{"compound": "Mn3Mg2STe4", "space_group": "R3m", "method": "PBEsol", "remark": "not the ground state", "magnetization M [μB per atom]": 1.49}
{"compound": "Co2Ni4In2BC", "space_group": "I4/mmm", "method": "r²SCAN", "magnetization M [μB per atom]": 0.24}
{"compound": "Ba3Ti2S6", "space_group": "I4/mmm", "method": "MS-B86bl", "magnetization M [μB per atom]": 0.08}
{"compound": "MoHgInF6", "space_group": "P312", "method": "LDA", "remark": "doubtful: it relaxed to a cell whose proportions differ from the given one's by over 8%", "magnetization M [μB per atom]": 0.11}
{"compound": "Fe8Ga", "space_group": "I4/mmm", "method": "r²SCAN", "magnetization M [μB per atom]": 2.33}
{"compound": "CuC2N2Se2", "space_group": "P-1", "method": "rVV10", "magnetization M [μB per atom]": 0.14}
{"compound": "CoPt2Pd", "space_group": "P4/mmm", "method": "r²SCAN-L", "magnetization M [μB per atom]": 0.74}
{"compound": "LaNdIn2O2", "space_group": "Imma", "method": "PBEsol+SOC", "magnetization M [μB per atom]": 0.54}
{"compound": "Mn3Pt", "space_group": "Pm-3m", "method": "HISS", "magnetization M [μB per atom]": 2.97}
{"compound": "NbMnIrNi", "space_group": "Pmmm", "method": "PBEsol+SOC", "magnetization M [μB per atom]": 0.61}
{"compound": "MgVI4", "space_group": "R-3m", "system": "+2.4% uniaxial strain along [11-20]", "method": "SCAN+rVV10", "magnetization M [μB per atom]": 0.50}
{"compound": "XA-type Fe2CoSi", "system": "+1.5% biaxial strain in the (001) plane", "method": "r²SCAN", "magnetization M [μB per atom]": 1.36, "measured": "unstrained Fe2CoSi (F-43m): saturation moment per atom = 1.22 μB (polycrystal, 5 K, SQUID magnetometry at 5 T)"}
{"compound": "Mn3ZnS2Te2", "space_group": "Pm", "system": "+3.6% shear strain between [001] and [010]", "method": "PBEsol", "magnetization M [μB per atom]": 0.00}
{"compound": "KTiF2Br2", "space_group": "P4/mmm", "method": "r²SCAN", "magnetization M [μB per atom]": 0.17}
{"compound": "CrSbF6", "space_group": "R-3", "system": "+3% shear strain between [1-100] and [0001]", "method": "OFR2", "magnetization M [μB per atom]": 0.38}
{"compound": "Fe2AgAl3", "space_group": "P4/mmm", "method": "PBEsol+SOC", "magnetization M [μB per atom]": 0.13}
{"compound": "V3Al", "space_group": "Pm-3n", "system": "-0.75% uniaxial strain along [110]", "method": "HSE06", "magnetization M [μB per atom]": 0.49}
{"compound": "Ni5Ag", "space_group": "P4/mmm", "method": "LDA (VWN)", "magnetization M [μB per atom]": 0.46}
{"compound": "MoRuIrO6", "space_group": "P3m1", "system": "+1% biaxial strain in the (0001) plane, other dimensions held", "method": "revTPSS", "magnetization M [μB per atom]": 0.21}
{"compound": "alpha-cobalt", "space_group": "P63/mmc", "system": "+1.5% shear strain between [1-100] and [0001]", "method": "r²SCAN", "magnetization M [μB per atom]": 1.72, "measured": "unstrained Co (P63/mmc): saturation moment per atom = 1.715 μB (extrapolated to 0 K)"}
{"compound": "EuSnSeTe", "space_group": "R-3m", "method": "r²SCAN", "magnetization M [μB per atom]": 1.75}
{"compound": "cubic perovskite strontium ferrate(IV)", "system": "+4.5% uniaxial strain along [001]", "method": "r²SCAN+rVV10", "magnetization M [μB per atom]": 0.79, "measured": "unstrained SrFeO3 (Pm-3m): saturation moment per atom = 0.7 μB (in a saturating field, 4 K, pulsed-field magnetization along [111])"}
{"compound": "MgVO3", "space_group": "Cmcm", "system": "-3% uniaxial strain along [001]", "method": "HSE06", "magnetization M [μB per atom]": 0.20}
{"compound": "CoPt3Ni4", "space_group": "P4/mmm", "method": "r²SCAN", "magnetization M [μB per atom]": 0.79}